Q: What does HSE06 give for RbCO2F (space group Pnma)?
A: The calculated least direct gap is 7.14 eV.

Task: estimate the r²SCAN result for FeGa2Se4 (space group P-42m).
Answer: calculated least direct gap 1.04 eV

Task: estimate the HSE06 result for triclinic Cu₃Nb₂O₈ (space group P1̄).
Answer: calculated least direct gap 3.39 eV, calculated band gap with spin-orbit coupling 3.30 eV, density 5.55 g/cm³ and energy above competing phases -1 meV/atom
As measured, Cu3Nb2O8 (P-1) has a band gap of 2.5 eV (film, 145 nm, 295 K, UV-vis absorption edge).

Task: estimate the HSEsol result for tetragonal Ag₂BeSnTe₄ (space group I4̄2m).
Answer: calculated least direct gap 0.33 eV, density 6.07 g/cm³ and energy above competing phases 29 meV/atom

Q: What does HSE06 give for orthorhombic AgMg₂F₅ (space group Cmcm)?
A: The calculated least direct gap is 4.33 eV, the density is 4.11 g/cm³ and the energy above competing phases is 37 meV/atom.

Q: What does HSE06 give for Pb2Bi2Po2S3 (space group P-3m1)?
A: The calculated least direct gap is 0.64 eV and the calculated band gap with spin-orbit coupling is 0.00 eV.

Q: What does HSE06 give for triclinic Pd(AsF₆)₂ (space group P1̄)?
A: The calculated least direct gap is 4.30 eV.

Task: estimate the HSE06 result for tetragonal Li₈Bi₂Te (space group I4/mmm).
Answer: calculated least direct gap 1.72 eV

Q: What does HSE06 give for trigonal CaBeO₂ (space group P3₁21)?
A: The calculated least direct gap is 7.08 eV.

Task: estimate the HSE06 result for triclinic GaAsO₄·H₂O (space group P1̄).
Answer: calculated least direct gap 4.90 eV

Task: estimate the HSE06 result for orthorhombic Ba₂ZnSe₃ (space group Pnma).
Answer: calculated least direct gap 2.65 eV and calculated band gap with spin-orbit coupling 2.51 eV

Q: What does HSE06 give for orthorhombic NaCuS₂ (space group Pnnm)?
A: The calculated least direct gap is 1.90 eV.

Q: What does rev-vdW-DF2 give for monoclinic P₂Cl₄ (diphosphorus tetrachloride) (space group P2₁/c)?
A: The calculated least direct gap is 2.07 eV.

Q: What does HSE06 give for monoclinic Li₂TeS₃ (space group P2₁/c)?
A: The calculated least direct gap is 1.65 eV.
As measured, Li2TeS3 (P21/c) has an optical gap of 1.95 eV (at an unstated temperature, from the optical absorption spectrum).

Q: What does HSE06 give for orthorhombic Rb₂S (rubidium sulfide) (space group Pnma)?
A: The calculated least direct gap is 3.01 eV.

Q: What does HSE06 give for enargite-type copper thiophosphate?
A: The calculated least direct gap is 2.36 eV.

Q: What does HSE06 give for antifluorite beryllium carbide?
A: The calculated least direct gap is 5.14 eV.

Task: estimate the HSE06 result for wurtzite-stannite Cu₂MgSiSe₄.
Answer: calculated least direct gap 2.15 eV

Task: estimate the HSE06 result for C3H5NS2 (space group P-1).
Answer: calculated least direct gap 3.82 eV

Q: What does HSE06+D3 give for defect chalcopyrite zinc indium telluride?
A: The calculated least direct gap is 1.83 eV, the calculated band gap with spin-orbit coupling is 1.51 eV, the density is 5.99 g/cm³ and the energy above competing phases is -19 meV/atom.
Measurements on it find a smallest direct gap of 1.87 eV (reflectivity), a band gap of 1.4 eV (roughly, a direct gap, at an unstated temperature, by optical absorption) and a density of 5.83 g/cm³ (defect chalcopyrite).

Q: What does HSE06 give for monoclinic Rb₂Ge₂Se₅ (space group C2/c)?
A: The calculated least direct gap is 2.57 eV and the calculated band gap with spin-orbit coupling is 2.54 eV.

Q: What does HSE06 give for rhombohedral BaLaMgRuO₆ (space group R3)?
A: The calculated least direct gap is 2.52 eV.

Q: What does r²SCAN+U give for perovskite terbium manganite (remark: 4f levels left out)?
A: The calculated least direct gap is 0.51 eV.
Experiment gives it a smallest direct gap of 1.7 eV (single crystal, 295 K, ellipsometry).

Task: estimate the HSE06 result for trigonal Li₂IrF₆ (lithium hexafluoroiridate(IV)) (space group P3̄1m).
Answer: calculated least direct gap 2.21 eV

Task: estimate the HSE06 result for orthorhombic CuPS (space group Pbcn).
Answer: calculated least direct gap 1.81 eV

Task: estimate the r²SCANh result for brownmillerite Sr2In2O5 (space group Ima2).
Answer: calculated least direct gap 2.22 eV, density 5.78 g/cm³ and energy above competing phases 45 meV/atom

Q: What does HSE06 give for orthorhombic KGe₃As₃ (space group Pnma)?
A: The calculated least direct gap is 1.30 eV.

Q: What does HSE06 give for CaAl4O7 (space group C2/c)?
A: The calculated least direct gap is 5.83 eV.

Q: What does HSE06 give for monoclinic CaVSiO₅ (space group P2₁/c)?
A: The calculated least direct gap is 2.89 eV, the density is 3.65 g/cm³ and the energy above competing phases is 5 meV/atom.

Q: What does HSE06 give for trigonal BaMg₂O₃ (space group P3̄m1)?
A: The calculated least direct gap is 3.13 eV.

Task: estimate the HSE06 result for trigonal MgZnO₂ (space group P3m1).
Answer: calculated least direct gap 3.54 eV
In the lab, MgZnO2 (alloy, P63mc) shows a band gap of 4.5 eV (film).

Q: What does HSE06 give for wurtzite-kesterite copper zinc silicon sulfide?
A: The calculated least direct gap is 3.06 eV.
Experimentally, Cu2ZnSiS4 (wurtz-stannite, Pmn21) has a smallest direct gap of 3.39 eV (single crystal, E perpendicular to c, extrapolated to 0 K, piezoreflectance).